Simulation summary

Formula & Symmetry & Case & measured & Theory & Remark & Result \\
\hline
hexagonal CdTe & - & - & CdTe (F-43m): Debye temperature 158 K; CdTe (zincblende, F-43m): Poisson's ratio 0.41, longitudinal speed of sound 3.4 km/s (300 K), transverse speed of sound 1.7 km/s (300 K) & BLYP & - & C33 59.03 GPa; C44 10.86 GPa; Poisson's ratio (Voigt–Reuss–Hill average) 0.328; aggregate compressional wave velocity VP 3.068 km s⁻¹; speed of sound (shear waves, polycrystal) 1.554 km s⁻¹; Debye temperature from elastic wave velocities 153.1 K \\
stishovite (SiO2) & - & - & optical gap 8.75 eV (single crystal, 290 K, optical absorption threshold) & PBE & - & computed smallest valence-to-conduction band gap at the same k-point 5.013 eV \\
GeBi2Te4 & - & sheet & - & PBEsol & - & computed smallest valence-to-conduction band gap at the same k-point 1.169 eV \\
CaO & - & sheet & - & PW91 & - & average in-plane Young's modulus Y2D 128.3 N/m \\
ZnCdSe2 & R3m, no. 160 & (0001)-plane biaxial strain: +3% & - & PBEsol & - & lattice parameter a 4.258 Å; cell parameter along the c axis 20.00 Å; calculated density 5.327 g/cm^3; mean NN distance 2.513 Å; shortest center-to-vertex distance in the Zn coordination polyhedron 2.438 Å; longest Zn–neighbour distance in the first coordination sphere 2.548 Å \\
Ni8GdSi3 & C2/c, no. 15 & - & - & PBE+U & - & volume per atom 12.3 A^3/atom \\
β-tin Si & - & - & Si (Fd-3m): longitudinal speed of sound 9.05 km/s, transverse speed of sound 5.34 km/s; Si (diamond type, Fd-3m): Debye temperature 625 K & SCC-DFTB (tight binding) & - & aggregate compressional wave velocity VP 9.549 km s⁻¹; speed of sound (shear waves, polycrystal) 5.409 km s⁻¹; Debye temperature from elastic wave velocities 702.3 K \\
IrLiCs2C6N6 & Fm-3m, no. 225 & (001)-plane biaxial strain: +3.6% & - & PBEsol & - & calculated density 3.209 g/cm^3; mean NN distance 1.615 Å; shortest center-to-vertex distance in the C coordination polyhedron 1.172 Å; longest C–neighbour distance in the first coordination sphere 1.175 Å; (001) out-of-plane strain -1.763 % \\
Al3BiO6 & R3, no. 146 & - & - & SevenNet-0+D3(BJ) (machine-learned potential) & - & formation energy from the elements -2.57 eV/atom \\
RuCo3GeSi3 & R3 & at 7.5 GPa & - & PBEsol & - & density of states within about 0.2 eV of the Fermi energy 0.604 states/eV per atom; spin polarisation of the electronic states near the Fermi level -37.34 %; largest local magnetic moment (spin contribution) 0.252 Bohr magnetons \\
Hf2Ti3C2N3 & I4/mmm, no. 139 & (001)-plane biaxial strain: +0.8% & - & PET-OMat-S (machine-learned potential) & - & volume per atom 11.0 A^3/atom \\
Ge5SiP6 & Cm, no. 8 & +2.4% [100] uniaxial strain, lateral dimensions fixed & - & LDA & doubtful: the gap is so narrow that the bands may be inverted & orientationally averaged effective hole mass (harmonic average) 0.290 mₑ \\